DFT results

CdHgTe2 (space group P3m1), +1.5% biaxial strain in the (0001) plane
functional: DFT (PBEsol)
volume per atom: 35.1 Å³/atom

Li7NbAs4 (space group C2/c)
functional: rSCAN
remark: doubtful: it includes the strain energy of another functional's geometry
formation energy: -0.82 eV per atom

In4Al2N4AsP (space group Cm), +1% uniaxial strain along [010]
functional: r2SCAN meta-GGA
elastic strain energy: 0.711 meV per atom
σ<sub>uniaxial</sub> (tensile > 0): 1.418 GPa

Ir1 Ni1 (space group #123), in the unit cell of CoNi
functional: DFT (PBEsol)
remark: doubtful
density of states within about 0.2 eV of the Fermi energy: 1.003 states/eV per atom
average Fermi velocity: 4.376 10⁵ m/s

K4CdP2 (space group R-3m), -0.8% uniaxial strain along [11-20]
functional: MS2
m<sub>e</sub>*: 0.29 m0

cubic LaAlO3 (space group Pm-3m), +1% biaxial strain in the (111) plane
functional: DFT (PBEsol)
lowest zone-centre optic mode frequency (negative when imaginary): 132.2 cm^-1

zinc-blende AlAs (space group F-43m)
functional: DFT-LDA
total (electronic + ionic) dielectric constant: 11.5
experiment: static permittivity 10.1 (zincblende, 300 K)

Sr2ScNbO6 (space group P4/mmm)
functional: DFT-LDA
remark: doubtful: it includes the strain energy of another functional's geometry
formation energy: -3.66 eV per atom

cubic BaTiO3 (space group Pm-3m), +0.5% uniaxial strain along [110]
functional: r2SCAN meta-GGA
volume per atom: 12.8 Å³/atom
experiment: unstrained BaTiO3 (Pm-3m): volume 12.89 Å³/atom (diffraction)

ZrTi2N3 (space group P-3m1), at 7.5 GPa
functional: DFT-LDA
density of states within about 0.2 eV of the Fermi energy: 0.333 states/eV per atom

C1 Ga1 Pr3 (space group #221)
functional: PBE+U
magnetic moment per atom: 1.27 μB per atom

Ge4SSe3 (space group Pm), +1% biaxial strain in the (001) plane, other dimensions held
functional: HSE06@PBE
calculated E<sub>g</sub> (direct): 1.616 eV

YInAl2O6 (space group P-3m1)
functional: DFT (PBEsol)
hole effective mass m<sub>h</sub>* harmonically averaged over directions: 1.617 m0
modulus of rigidity (Hill average): 88.10 GPa
isotropic Young's modulus in the Voigt–Reuss–Hill (VRH) scheme: 228.9 GPa
elastic stiffness coefficient c<sub>11</sub>: 279.6 GPa
elastic stiffness coefficient c<sub>12</sub>: 135.3 GPa

TaNbN2 (space group Cm), +1.2% uniaxial strain along [001]
functional: DFT (PBEsol)
volume per atom: 11.3 Å³/atom

ordered GaSe<sub>0.75</sub>S<sub>0.25</sub> (space group #156)
functional: PBE+D3(BJ)
modulus of rigidity (Hill average): 19.31 GPa
isotropic Young's modulus in the Voigt–Reuss–Hill (VRH) scheme: 48.13 GPa
elastic stiffness coefficient c<sub>11</sub>: 96.16 GPa
elastic stiffness coefficient c<sub>12</sub>: 24.66 GPa
elastic stiffness coefficient c<sub>13</sub>: 9.82 GPa

BaAlGe (space group P-6m2), +1.5% biaxial strain in the (0001) plane
functional: PET-OMAD-S (machine-learned potential)
lowest zone-centre optic mode frequency (negative when imaginary): 45.31 cm^-1